Computed values

Ga3Ge2Nd3O10S3 (P-62c, no. 190) by GGA-PBEsol => volume 15.1 Å³/atom
Ruddlesden–Popper O7Sr3Ti2 (I4/mmm, no. 139) by optB86b-vdW => volume 12.9 Å³/atom; vs expt.: volume 12.92 Å³/atom (diffraction)
AsCs3Nb2Se11 (Cc, no. 9) by B3LYP => volume 37.2 Å³/atom; vs expt.: volume 31.08 Å³/atom (diffraction)
AgCl6Cs2In double perovskite (Fm-3m, no. 225) by r²SCAN => volume 29.2 Å³/atom; vs expt.: volume 28.68 Å³/atom (213 K, diffraction)
perovskite BaS3Zr (Pnma, no. 62) by r²SCANh => volume 25.1 Å³/atom
zinc-blende GaSb by GGA-PBEsol => volume 28.5 Å³/atom
1T-CrTe2 by r²SCAN+D3 (remark: D3 may have made this false) => volume 25.7 Å³/atom
YNiAl (P-62m) by revPBE => volume 18.7 Å³/atom
C15 Pt2Tm by LAK => volume 18.8 Å³/atom; vs expt.: volume 17.97 Å³/atom (diffraction)
BNaO2 (R-3c, no. 167) by r²SCANh => volume 10.7 Å³/atom; vs expt.: volume 11.08 Å³/atom (diffraction)
β-Ge3N4 (P6_3/m, no. 176) by HSEsol => volume 12.1 Å³/atom
pyrite-type O2Ru by MS2 => volume 9.4 Å³/atom; vs expt.: O2Ru (P42/mnm): volume 10.46 Å³/atom (diffraction)